ScTe₂ in C2/m by r2SCAN => a-axis lattice constant 7.171 Å, cell length b 13.84 Å, unit-cell parameter c 4.004 Å
Al2B4SbAs5 in Cm by PBEsol => a-axis lattice constant 13.35 Å, cell length b 3.531 Å, unit-cell parameter c 9.037 Å, mass per unit volume 4.806 g/cm³, mean nearest-neighbour distance 2.155 Å, conventional unit-cell parameter β 105.6 °
Cd₂Zn₃SSe₄ in R3m by r2SCAN => a-axis lattice constant 4.092 Å, unit-cell parameter c 50.49 Å
vysotskite (PdS) in P4₂/m, Cr-on-Pd substitution (site 2 of 3), site fraction 1/16 by r2SCAN => a-axis lattice constant 6.494 Å, unit-cell parameter c 6.628 Å, average distance from the dopant site to its 4 nearest neighbors 2.401 Å, ΔV/V (per-atom volumes) 0.515 %
Ir₂Zn₂Ga in P4/mbm by r2SCAN => a-axis lattice constant 6.288 Å, unit-cell parameter c 3.867 Å
CuRh₂Sn₂ in Pmma by r2SCAN => a-axis lattice constant 5.500 Å, cell length b 4.148 Å, unit-cell parameter c 7.517 Å
In₂Al₄P₅As in P3m1, Sn-on-In substitution (site 1 of 2), 25% Sn substitution by r2SCAN => a-axis lattice constant 3.981 Å, unit-cell parameter c 19.93 Å, average distance from the dopant site to its 4 nearest neighbors 2.638 Å, ΔV/V (per-atom volumes) 0.901 %
Pb7S3Se4 in C2/m, I substituting for S (site 2 of 2), 1 in 9 by r2SCAN => a-axis lattice constant 7.545 Å, cell length b 4.327 Å, unit-cell parameter c 24.87 Å, average distance from the dopant site to its 6 nearest neighbors 3.322 Å, ΔV/V (per-atom volumes) 2.130 %
Sc₂S₃ in Fddd, C-on-S substitution (site 1 of 2), site fraction 1/24 by HSE06 => a-axis lattice constant 7.367 Å, cell length b 10.27 Å, unit-cell parameter c 22.39 Å, average distance from the dopant site to its 4 nearest neighbors 2.198 Å, ΔV/V (per-atom volumes) -0.741 %
2H-CuGaO2 in P63/mmc by PBEsol => a-axis lattice constant 2.974 Å, unit-cell parameter c 11.43 Å
Cd₃Hg₂Zn₂S₇ in R3m by r2SCAN => a-axis lattice constant 4.052 Å, unit-cell parameter c 70.42 Å
Na2H6PtO6 in P-3 by HSE06+D3 => a-axis lattice constant 5.780 Å, unit-cell parameter c 4.542 Å, mass per unit volume 4.336 g/cm³, mean nearest-neighbour distance 1.222 Å, mean layer spacing 4.542 Å [expt.: a = 5.798 Å]
Al₂Ge₂O₇ in P2₁/c by r2SCAN => a-axis lattice constant 4.978 Å, cell length b 9.612 Å, unit-cell parameter c 5.399 Å, mass per unit volume 4.132 g/cm³, mean nearest-neighbour distance 1.743 Å, conventional unit-cell parameter β 104.5 °
SrH4N2 in Fddd, Rb substituting for Sr, 1 in 4 by r2SCAN => a-axis lattice constant 8.203 Å, cell length b 7.504 Å, unit-cell parameter c 11.33 Å, average distance from the dopant site to its 14 nearest neighbors 2.940 Å, ΔV/V (per-atom volumes) 6.068 %
RbEuAsS₃ in P2₁/c, Ba-on-Rb substitution, site fraction 1/4 by PBEsol => a-axis lattice constant 8.808 Å, cell length b 8.264 Å, unit-cell parameter c 8.668 Å, average distance from the dopant site to its 12 nearest neighbors 3.474 Å, ΔV/V (per-atom volumes) -0.440 %
Zr₆NbC₇ in R3̄m by r2SCAN => a-axis lattice constant 3.306 Å, unit-cell parameter c 56.73 Å
Cr17SiAl9 in I4mm by r2SCAN => a-axis lattice constant 8.784 Å, unit-cell parameter c 8.649 Å
HgZn5S6 in P3m1, P substituting for S (site 5 of 6), 1 in 24 by r2SCAN => a-axis lattice constant 3.851 Å, unit-cell parameter c 19.20 Å, average distance from the dopant site to its 4 nearest neighbors 2.313 Å, ΔV/V (per-atom volumes) 0.028 %
tetragonal PbTiO₃ in P4mm, Sr-on-Pb substitution, site fraction 1/8 by r2SCAN => a-axis lattice constant 3.893 Å, unit-cell parameter c 4.199 Å, average distance from the dopant site to its 8 nearest neighbors 2.676 Å, ΔV/V (per-atom volumes) -2.366 %
Ca2MgCu4Si3 in C222, La substituting for Ca, 1 in 6 by r2SCAN => a-axis lattice constant 5.816 Å, cell length b 5.820 Å, unit-cell parameter c 10.04 Å, average distance from the dopant site to its 17 nearest neighbors 3.235 Å, ΔV/V (per-atom volumes) 1.012 %
SbTe in P3̄m1, Cr-on-Sb substitution (site 3 of 3), site fraction 1/18 by r2SCAN+D3(BJ) => a-axis lattice constant 4.274 Å, unit-cell parameter c 23.71 Å, average distance from the dopant site to its 3 nearest neighbors 2.827 Å, ΔV/V (per-atom volumes) -2.376 %
Sc₆SbSe₅ in C2/m by r2SCAN => a-axis lattice constant 6.780 Å, cell length b 11.74 Å, unit-cell parameter c 6.783 Å, mass per unit volume 5.132 g/cm³, mean nearest-neighbour distance 2.726 Å, conventional unit-cell parameter β 109.5 °
Ba₂LaRuO₆ in P1̄, Y-on-Ba substitution, site fraction 1/6 by r2SCAN (remark: not the ground state) => a-axis lattice constant 5.904 Å, cell length b 6.011 Å, unit-cell parameter c 6.025 Å, average distance from the dopant site to its 12 nearest neighbors 2.882 Å, ΔV/V (per-atom volumes) -2.488 %
Ni₂InO₄ in I4₁/amd, Cu-on-Ni substitution, site fraction 1/8 by PBEsol (remark: doubtful) => a-axis lattice constant 5.987 Å, unit-cell parameter c 8.470 Å, average distance from the dopant site to its 6 nearest neighbors 2.043 Å, ΔV/V (per-atom volumes) 0.431 %